DFT results

At the DD-RSH-CAM level, neutral V_Te in RbAg₃Te₂ (#164) (cell size N_atoms = 36) shows a calculated widest gap near the Fermi level of 2.724 eV and a calculated gap between filled and empty levels of 2.724 eV.

At the r2SCAN+D3(BJ)-ATM level, an isolated sheet of Hf₃Ti₂Se₁₀ (#12) (1 monolayer) shows a calculated smallest direct gap of 0.256 eV.

At the HSE06 hybrid DFT level, the (110) surface of Zr3Ga5 (Cmcm) (11.0 Å film) shows a work function of 4.21 eV.

At the DFT (PBEsol) level, the (110) surface of HfZr2TiN4 (P4mm) (4.5 Å film) shows a surface energy of 1.60 J/m2.

According to DFT-LDA, Bi substituting for S (site 5 of 7) in Ta2W2S7Te (P3m1) (1 in 21) has a density of states within about 0.4 eV of the Fermi level of 0.327 states/eV per atom.

At the DFT (PBEsol) level, Ba2Ge2As3P (C2) shows a bulk modulus of 45 GPa.

At the HSE06 hybrid DFT level, a (0001) slab of TaIr₃ (#166) (4.5 Å thick layer) shows a calculated band gap of 0.00 eV.

According to HSE06 hybrid DFT, a (112̄0) slab of CoPd (#187) (4.0 Å thick layer) (remark: doubtful: the cells may be in different spin or electronic states, so their differences needn't come from the stated change) has a density of states within about 0.2 eV of the Fermi level of 0.161 states/eV per atom and a spin polarisation near the Fermi level of 4.18 %.

At the r2SCAN meta-GGA level, Y₂CuSe (#11) shows a lattice constant a of 3.966 Å, a lattice constant b of 4.087 Å and a lattice constant c of 11.53 Å.

According to PBEsol+SOC, a film with its surfaces parallel to the (0001) planes of elemental barium (Ba) (approx. thickness 14 Å, Sr instead of the outermost Ba) has a work function of 2.42 eV.

At the vdW-DF level, Ga substituting for Cd (site 3 of 3) in Cd3Zn2S3Te2 (Cm) (1 in 9) (remark: doubtful: the moment doesn't fit the electron count, so bands are partly filled on this k-mesh) shows a calculated gap between filled and empty levels of 0.000 eV.

At the r2SCAN meta-GGA level, neutral Ge_Cu (5-fold site) in CaCu₂GaGe (#44) (cell size N_atoms = 25) shows a density of states within about 0.4 eV of the Fermi level of 0.311 states/eV per atom.

According to HSEsol, a (0 1 0) slab of Ca₂ZrO₄ (#55) (9.8 Å thick layer) (remark: doubtful: it includes the strain energy of another functional's geometry) has a surface energy of 1.21 J/m2.

At the BEEF-vdW level, CePdIn₄ (#63) (remark: doubtful: differences from other cells or methods may come from unequal k-meshes, smearings or other settings) shows a spin polarisation near the Fermi level of 63.58 %.

According to r2SCAN+SOC, a (112̄0) slab of InAl₃P₂As₂ (#160) (6.0 Å thick layer) (remark: doubtful: it includes the strain energy of another functional's geometry) has a surface energy of 0.89 J/m2.

At the DFT (PBEsol) level, a (1 1 0) slab of V₄MoMn₅ (#123) (4.0 Å thick layer) (remark: doubtful) shows a density of states within about 0.2 eV of the Fermi level of 1.198 states/eV per atom.

According to r2SCAN meta-GGA, a (1 0 0) slab of Au₃InSbBi (#11) (14.8 Å thick layer) (remark: doubtful: it includes the strain energy of another functional's geometry) has a surface energy of 0.36 J/m2.

At the HSE06 hybrid DFT level, the (010) surface of Y3CoTe (P21/m) (7.8 Å film) (remark: doubtful: it includes the strain energy of another functional's geometry) shows a surface energy of 0.96 J/m2.

According to PET-MAD-S 1.6 (machine-learned potential), a (1 0 1) slab of BaIr₂B₂ (#139) (11.1 Å thick layer) has a surface energy of 1.43 J/m2.

According to DFT-LDA, a (112̄0) slab of ZnInPS (#160) (8.0 Å thick layer) (remark: doubtful: it includes the strain energy of another functional's geometry) has a surface energy of 0.62 J/m2.

At the DFT-LDA level, BaMgBiF (#129) (remark: doubtful: it includes the strain energy of another functional's geometry) shows a formation energy of -1.97 eV/atom.

At the DFT-LDA level, Ta_Nb (next to 3 C) in Nb₄Al₂CN (#164) (site fraction 1/16) shows a density of states within about 0.4 eV of the Fermi level of 0.362 states/eV per atom.

According to r2SCAN meta-GGA, Ga₂SiS (#122) (remark: doubtful) has a hole mass (harmonic mean over directions) of 0.607 m_e.

At the DFT (PBEsol) level, Al₄Ti₃C₆ (#166) shows a bulk modulus of 206 GPa.

At the r2SCAN meta-GGA level, a (1 0 0) slab of Ca₂CuFeO₃Se (#129) (7.6 Å thick layer) shows a surface energy of 0.82 J/m2.

According to DFT (PBEsol), Rb₄KH₅ (#166) has a calculated widest gap near the Fermi level of 2.762 eV and a calculated gap between filled and empty levels of 2.762 eV.

At the HSE06 hybrid DFT level, Si_P in InGaPSb (#156) (site fraction 1/9) shows a substitution energy of 1.63 eV.

According to SOGGA, neutral V_Ga (site 3 of 4) in InGa₄N₅ (#8) (cell size N_atoms = 30) has a calculated widest gap near the Fermi level of 0.631 eV and a calculated gap between filled and empty levels of 0.053 eV. Experiment gives InGa4N5 (alloy, P63mc) a band gap of 2.66 eV (film, 45 nm, band-edge photoluminescence peak).

At the r2SCAN+D3(BJ)-ATM+SOC level, In_Ga in ZnGaAsS (#160) (site fraction 1/13) (remark: doubtful: it includes the strain energy of another functional's geometry) shows a substitution energy of 0.47 eV.

At the DFT-LDA level, P_S (site 2 of 3) in La₃CuGeS₇ (#173) (site fraction 1/14) (remark: doubtful: the moment doesn't fit the electron count, so bands are partly filled on this k-mesh) shows a net spin moment of the cell of 0.731 μB and a largest spin moment on one atom of 0.347 μB.

According to DFT (PBEsol), neutral V_Mo (8-fold site) in Mo₅Cr₄ (#139) (cell size N_atoms = 27) has a density of states within about 0.4 eV of the Fermi level of 0.825 states/eV per atom.

According to DFT-LDA, Ga₂AlAs₃ (#157) (remark: doubtful: it includes the strain energy of another functional's geometry) has a formation energy of -0.35 eV/atom.